Simulation summary

Compound	Symmetry	observed	Method	Remark	Formation energy [eV per atom]
WMoS6	P4/mmm	-	r²SCAN	doubtful: it includes the strain energy of another functional's geometry	-0.02
D019 Ti3Al	-	formation enthalpy -100 kJ/mol	PET-OMAD-S (machine-learned potential)	-	-0.28
B4PN3	P-43m	-	PET-OMat-S (machine-learned potential)	-	-0.59
AuBiSe2	P3m1	-	MACE-MPA-0 (machine-learned potential)	-	-0.08
MgO	F-43m	MgO (periclase): formation enthalpy -143.81 kcal/mol (single crystal, 298.15 K, macrocrystal)	LDA	-	-2.88
AgBiO2	R-3m	-	r²SCAN	doubtful: it includes the strain energy of another functional's geometry	-0.81
Nb2AlC MAX phase	-	-	r²SCAN	-	-0.63
PtNi5	P2/m	-	optB88-vdW	doubtful: it includes the strain energy of another functional's geometry	-0.01
ScNbO4	Cmmm	-	GGA-PBE	-	-3.05
Cu2In2S3Se	C2	-	GGA-PBE	doubtful: it includes the strain energy of another functional's geometry	-0.47
ordered Cd0.2Mg0.8Se	I-4m2	-	GGA-PBE	-	-1.13
ScBSb2	Pmma	-	LDA	-	0.23